Within r²SCAN, Li2BaY2Sc2Te6 (No. 166) is found to have a volumetric mass density of 5.34 g/cm³, a formation energy with respect to competing phases of 66 meV per atom and a Fermi-level density of states of 0.44 per eV per atom.
Within r²SCAN, HgB4N4 (No. 187) is found to have a transparency bandwidth above the lowest plasmon energy of 2.34 eV, a hyperbolic bandwidth of 1.55 eV, a C*_ab of 36, a L* value of 73, an a* value of -4 and a CIELAB yellow-blue coordinate b* of 36.
WOF4(1 2 1) (No. 87) was studied in r²SCAN+U+rVV10, where its surface energy per unit area equals 0.1 J/m^2.
Within r²SCAN, W2ReC3 (No. 194) is found to have a net magnetic moment μ of 0.0 μB per atom.
Within r²SCAN+rVV10, NaC4 (Immm) is found to have a bulk modulus of 72 GPa.
Measurements on KNbO3 (Amm2) find a formation enthalpy of -1336 kJ/mol (orthorhombic perovskite, powder, 298 K, oxide melt solution calorimetry with thermochemical cycle). KNbO3 (Amm2) was studied in r²SCAN, where its formation enthalpy equals -2.8 eV atom⁻¹.
K2Mg3Te4 (C222) was studied in r²SCAN+rVV10 (remark: without LO-TO splitting), where its top zone-centre optical mode equals 325 cm^-1.
Within HSE, Si10C9 (No. 21) (carriers: holes) is found to have a HSE06 hole effective mass along the lightest direction of 0.30 mₑ, an assured DOS mass m_d* for holes from HSE06 of 1.45 mₑ, a HSE06 hole complexity factor of 2.4, an assured hole Fermi surface complexity factor (HSE06) of 2.4 and a minimum vertical separation between the two highest valence bands near the VBM (HSE06) of 1.09 eV.
ScTi4N5 (Immm) was studied in r²SCAN, where its phonon-limited resistivity at 300 K along the most conductive direction (r2SCAN, with any spin-orbit correction) equals 21.67 micro-ohm cm.
Within r²SCAN, Cu3Zn2Ga (No. 164) is found to have a formation enthalpy of -0.1 eV atom⁻¹.
CaAg6 (No. 139) was studied in GGA-PBEsol, where its ρ(300 K) for 8 nm × 8 nm wire equals 18.2 micro-ohm cm.
Within r²SCAN, ReSiB3As4 (No. 156) is found to have a formation enthalpy of -0.1 eV atom⁻¹.